Simulation summary

When BInP₂ (No. 187) is calculated with DFT (LDA), the lowest q = 0 optical phonon frequency ν_opt (minus sign if imaginary) is -210.3 cm-1.
When Ti2O3 (R-3c) (on the lattice of V2O3) is calculated with r2SCAN+rVV10, the DOS within ~0.2 eV of EF is 0.477 states/eV per atom.
When CoIn₂La (No. 63) is calculated with DFT (PBE), the largest atomic spin magnetic moment is 0.260 μB.
We ran PET-MAD-S 1.6 (machine-learned potential) on cubic aluminium fluoride (+2% (001) biaxial strain, out-of-plane dimension fixed) and found that its elastic strain energy is 9.522 meV per atom and its ⟨σ∥⟩ (tension positive) is 6.236 GPa.
When a sheet of Sc2Te3 (+2% uniaxial strain along a shortest lattice vector) is calculated with hybrid DFT (HSE06), the theoretical Eg is 1.3 eV.
When TiNiAl2 (I4/mmm) (+1.5% uniaxial strain along [001]) is calculated with DFT (PBEsol), the DOS within ~0.2 eV of EF is 1.047 states/eV per atom, the average Fermi velocity is 2.061 10⁵ m/s and the largest atomic spin magnetic moment is 0.064 μB.
We ran PET-MAD-S 1.6 (machine-learned potential) on C₂SiTa (No. 186) and found that its G_Hill is 93.31 GPa, its Young's modulus (Voigt–Reuss–Hill average) is 243.3 GPa, its second-order elastic constant C11 is 352.4 GPa, its second-order elastic constant C12 is 94.58 GPa, its second-order elastic constant C13 is 161.1 GPa and its second-order elastic constant C33 is 323.6 GPa.
When AlLiPtSn (No. 216) is calculated with DFT (PBEsol), the lowest q = 0 optical phonon frequency ν_opt (minus sign if imaginary) is 117.7 cm-1.
When GeO₆Si₂ (No. 5) (uniaxially strained by +1.2% along [001]) is calculated with HSE06@PBE, the theoretical min. direct gap is 6.836 eV.
We ran GFN1-xTB (tight binding) on CaF2-type nickel disilicide (at a pressure of 12 GPa) and found that its volume per atom is 14 Å³/atom. When NiSi2 (Fm-3m) at ambient pressure is measured, the volume is 13.17 Å³/atom (diffraction).
We ran PBE0@PBE on Ga₂O₇Zn₄ (No. 194) and found that its theoretical min. direct gap is 3.576 eV.
When Cd7Sn (P4/mmm) (+4.5% shear strain between [001] and [100]) is calculated with PW91, the theoretical Eg is 0.0 eV.
When BaO₆PbZr₂ (No. 25) is calculated with DFT (r2SCAN), the CBM effective mass is 0.69 m_e.
When HfMg (No. 63) is calculated with PET-OMAD-S (machine-learned potential) (remark: without LO-TO splitting), the ω_max(Γ) is 309 cm-1.
We ran HSE06@PBE on h-boron nitride (uniaxially strained by +2% along [11-20]) and found that its theoretical Eg is 4.7 eV. Experiment gives unstrained BN (hexagonal, P63/mmc) a band gap of 6.4 eV (approximate).
We ran DFT (PBE) on hcp silver (No. 194) ((0001)-plane biaxial strain: -3%) and found that its DOS within ~0.2 eV of EF is 0.287 states/eV per atom, its average Fermi velocity is 13.52 10⁵ m/s and its ⟨σ∥⟩ (tension positive) is -5.637 GPa.
When Co₃MgO₄ (No. 156) is calculated with DFT (PBEsol), the volume per atom is 11 Å³/atom.
When Sr2Mn2O5 (Pbam) (+1.5% biaxial strain in the (010) plane, other dimensions held) is calculated with PBE+U (remark: not the ground state), the largest atomic spin magnetic moment is 3.833 μB. Experiment gives unstrained Sr2Mn2O5 (Pbam) an ordered moment of 3.44 μB (for Mn, 20 K, neutron powder diffraction).
We ran PBE+D3 on Ga₂SeTe (No. 164) (+2% (0001) biaxial strain, out-of-plane dimension fixed) (remark: doubtful: the gap is so narrow that the bands may be crossed or inverted) and found that its theoretical min. direct gap is 0.141 eV. Measurements on GaTe0.5Se0.5 (alloy, monoclinic, C2/m) find a band gap of 1.8 eV (nanostructure, photoluminescence).
When CaO₆SrTi₂ (No. 121) is calculated with AM05 (remark: doubtful), the orientationally averaged effective hole mass (harmonic average) is 1.800 m_e.
We ran SevenNet-l3i5 (machine-learned potential) on AgCo₂Ni (No. 139) (remark: without LO-TO splitting) and found that its ω_max(Γ) is 265 cm-1.
When C₃Nb₂Ta (No. 12) (C2/m ordering, 44% unlike pairs) is calculated with DFT (PBE) (remark: doubtful: it includes the strain energy of another functional's geometry), the heat of formation is -0.5 eV/atom.
When silver tantalate (No. 221) is calculated with DFT (PBE), the density is 8.766 g/cm^3, the ⟨dNN⟩ is 2.163 Å, the cell length a is 3.996 Å and the mean Ag-site bond distance (CN = 12) is 2.825 Å. In the lab, AgTaO3 (perovskite type) shows a density of 9.244 g/cm³ (X-ray cell volume).
We ran PBE+D3(BJ) on germanium nitride (No. 159) (at a pressure of 8 GPa) and found that its theoretical min. direct gap is 2.831 eV.